Computed values

When SrYAu2Zn2 [P-3m1] is calculated with DFT (LDA), the volume is 21.1 Å3/atom.

When Ag2B [P-3m1] is calculated with DFT-PBEsol, the volume is 13.6 Å3/atom.

When Ga2AlP2Bi [Imm2] is calculated with BEEF-vdW, the volume is 24.7 Å3/atom.

When CuAgIn2S2Se2 [P1] is calculated with DFT (r2SCAN), the volume is 24.5 Å3/atom.

We ran DFT (r2SCAN) on Hf2Mn3Fe [R-3m] (-1% uniaxial deformation along [0001]) (remark: doubtful) and found that its volume is 14.3 Å3/atom.

We ran hybrid DFT (HSE06) on ordered Mg0.75Zn0.25O [Pm-3m] and found that its volume is 9.4 Å3/atom.

We ran DFT-PBEsol on LaPd2Sn2 [C2/m] and found that its volume is 22.5 Å3/atom.

When Ta3Li2 [I4/mmm] is calculated with hybrid DFT (HSE06), the volume is 17.4 Å3/atom.

Experimentally, LuB2C2 (P4/mbm) has a volume of 9.76 Å³/atom (diffraction). When LuB2C2 [I4/mcm] is calculated with OFR2, the volume is 9.7 Å3/atom.

When ordered InP0.4As0.6 [C2] is calculated with SOGGA, the volume is 26.8 Å3/atom.

We ran HISS on Mg5Pt3 [Cmmm] (remark: doubtful: it relaxed to a cell whose proportions differ from the given one's by over 8%) and found that its volume is 16.5 Å3/atom.

We ran vdW-DF-C09 on AlTe [Fmm2] and found that its volume is 31.0 Å3/atom.